Task: estimate the DFT (PBEsol) result for ordered Al<sub>0.375</sub>In<sub>0.625</sub>P<sub>0.25</sub>As<sub>0.25</sub>Sb<sub>0.5</sub> (Cm).
Answer: mean bond length at the In site for 4-fold coordination 2.692 angstrom and mean bond length at the Al site for 4-fold coordination 2.569 angstrom

Task: estimate the DFT (r2SCAN) result for a sheet of Al4TeSeSO.
Answer: mean nearest-neighbour distance 2.194 angstrom, thickness t measured between outermost atomic centres 5.162 angstrom, lattice parameter along the a axis 3.595 angstrom, b lattice parameter 6.120 angstrom, mean bond length at the S site for 3-fold coordination 2.293 angstrom and mean bond length at the O site for 3-fold coordination 1.935 angstrom

Q: What does optB88-vdW give for a neutral silicon-on-germanium antisite defect (Si<sub>Ge</sub>) (site 2 of 4) in Si<sub>8</sub>CGe<sub>7</sub> (P1) (32-atom cell, chemical potentials of the pure elements) (remark: doubtful: it includes the strain energy of another functional's geometry)?
A: The defect formation enthalpy ΔH<sub>f</sub> is -0.1 eV.

Q: What does DFT (r2SCAN) give for aluminum antimonide (AlSb)?
A: The average volume per atom is 30 Å³/atom.
As measured, it has a volume of 28.86 Å³/atom (diffraction).

Task: estimate the SevenNet-l3i5 (machine-learned potential) result for a (11-20) slab of silver chromium diselenide (AgCrSe<sub>2</sub>) (R3m) (d<sub>slab</sub> = 5.6 Å).
Answer: surface energy γ 0.4 J/m^2

Task: estimate the SevenNet-0 (machine-learned potential) result for a (101) slab of ditantalum silicide (Ta<sub>2</sub>Si) (I4/mcm) (d<sub>slab</sub> = 5.9 Å).
Answer: surface energy γ 2.4 J/m^2

Q: What does hybrid DFT (HSE06) give for a free-standing 2D crystal of ordered GeS<sub>0.25</sub>Se<sub>0.75</sub>?
A: The theoretical bandgap energy is 1.4 eV.

Q: What does DFT (PBE) give for a (010) film of Pt2GeSi (about 12 Å thick (on the ordered crystal's own axes), with Pd for the outermost Ge)?
A: The work function Φ is 4.8 eV.

Q: What does DFT-LDA give for the (11-20) InGaAlAs<sub>3</sub> surface (P3m1) (d<sub>slab</sub> = 4.2 Å)?
A: The conduction band minimum below the vacuum level is 3.7 eV.

Task: estimate the DFT (PBE) result for a free-standing 2D crystal of ordered Sn<sub>0.5</sub>Ge<sub>0.5</sub>BiSbTe<sub>4</sub> (remark: doubtful).
Answer: VBM depth below vacuum 4.5 eV

Task: estimate the DFT-LDA result for NbMoS<sub>4</sub> (Cm) (remark: doubtful: it includes the strain energy of another functional's geometry).
Answer: formation enthalpy -1.1 eV/atom

Task: estimate the DFT (PBEsol) result for a neutral Zn vacancy (site 3 of 4) in 8H-ZnS (P63mc) (48-atom cell, S-rich).
Answer: defect formation enthalpy ΔH<sub>f</sub> 2.5 eV

Q: What does DFT (PBE) give for Cd<sub>2</sub>ZnS<sub>2</sub>Se (P3m1)?
A: The theoretical widest gap in the density of states around E<sub>F</sub> is 0.608 eV and the theoretical gap between the highest occupied and lowest unoccupied levels is 0.608 eV.

Q: What does vdW-DF-cx give for a (100) thin film of ordered W<sub>0.5</sub>Mo<sub>0.5</sub>Si<sub>2</sub> (~9 Å thick ({110} of the parent tetragonal lattice), outermost Mo replaced by Ta)?
A: The work function Φ is 4.3 eV.

Q: What does r2SCAN+rVV10 give for a neutral molybdenum-on-aluminum antisite defect (Mo<sub>Al</sub>) (next to 10 Al and 2 Mo) in MoAl<sub>5</sub> (R-3c) (48-atom host supercell)?
A: The average DOS within approximately ±0.4 eV of the Fermi level is 0.276 states/eV per atom.

Task: estimate the rev-vdW-DF2 result for a free-standing 2D crystal of hexagonal graphite (carbon) (4 layers thick).
Answer: cleavage energy E<sub>cl</sub> 0.4 J/m^2

Task: estimate the DFT (r2SCAN) result for RuCuAl<sub>12</sub> (Amm2) (remark: doubtful: the k-mesh, or the interpolation on it, may be too coarse).
Answer: lattice parameter along the a axis 8.831 angstrom, b lattice parameter 7.543 angstrom and cell length c 6.521 angstrom

Task: estimate the DFT (PBEsol) result for the (110) bcc indium surface (d<sub>slab</sub> = 10.5 Å).
Answer: work function Φ 3.8 eV
Experiment gives In (tetragonal, In type, I4/mmm) a work function of 4.08 eV.

Task: estimate the DFT (r2SCAN) result for a neutral aluminum vacancy (V<sub>Al</sub>) in ordered Ga<sub>1.5</sub>Al<sub>0.5</sub>NP (Cm) (32-atom host supercell).
Answer: maximum host-atom displacement Δr<sub>max</sub> 0.550 angstrom

Q: What does r2SCAN+rVV10 give for GaTa<sub>4</sub>Se<sub>8</sub> (F-43m) (remark: doubtful)?
A: The average DOS within approximately ±0.4 eV of the Fermi level is 0.379 states/eV per atom.

Q: What does PW91 give for the (11-20) surface of Ge4SiC3 (P3m1) (8.4 Å film)?
A: The work function Φ is 4.5 eV.

Task: estimate the PW91 result for InLiO (P4/mmm).
Answer: average DOS within approximately ±0.4 eV of the Fermi level 0.154 states/eV per atom

Q: What does r2SCAN+rVV10 give for In2TeSe (R3m)?
A: The effective mass of electrons is 0.08 m0.

Q: What does DFT (r2SCAN) give for AuAg<sub>9</sub>InSn (P4mm)?
A: The average DOS within approximately ±0.4 eV of the Fermi level is 0.279 states/eV per atom.

Q: What does mBJ give for ordered Cs<sub>0.5</sub>K<sub>0.5</sub>MgF<sub>3</sub> (Fm-3m)?
A: The directionally averaged hole effective mass (harmonic mean) is 1.520 m0.

Q: What does WC give for the (010) orthorhombic platinum monogermanide surface (d<sub>slab</sub> = 3.7 Å)?
A: The work function Φ is 5.0 eV.

Q: What does DFT (PBE) give for Zr substituting for Hf in HfWCN (P3m1) (1 in 9)?
A: The substitution energy E<sub>sub</sub> is 0.0 eV.

Task: estimate the DFT (PBEsol) result for the (100) rutile tin dioxide surface (P4<sub>2</sub>/mnm) (d<sub>slab</sub> = 9.5 Å).
Answer: surface energy γ 1.3 J/m^2

Task: estimate the rev-vdW-DF2 result for ordered GeS<sub>0.5</sub>Se<sub>0.5</sub> (Pm).
Answer: lattice parameter along the a axis 8.662 angstrom, b lattice parameter 3.794 angstrom, cell length c 10.84 angstrom, ρ 4.779 g cm⁻³, mean nearest-neighbour distance 2.495 angstrom and conventional unit cell angle β 90.13 deg

Q: What does HSE06+D3(BJ) give for the (010) TlAlPAs surface (Pm) (d<sub>slab</sub> = 14.6 Å)?
A: The VBM depth below vacuum is 5.5 eV.

Q: What does DFT-LDA give for a neutral boron vacancy (V<sub>B</sub>) (site 3 of 3) in molybdenum diboride (MoB<sub>2</sub>) (P6<sub>3</sub>/mmc) (B-rich limit, 48-atom supercell) (remark: doubtful: it includes the strain energy of another functional's geometry)?
A: The defect formation enthalpy ΔH<sub>f</sub> is 1.0 eV.

Q: What does DFT (PBE) give for Ga<sub>4</sub>C<sub>3</sub> (R-3m)?
A: The lattice parameter along the a axis is 3.438 angstrom and the cell length c is 26.70 angstrom.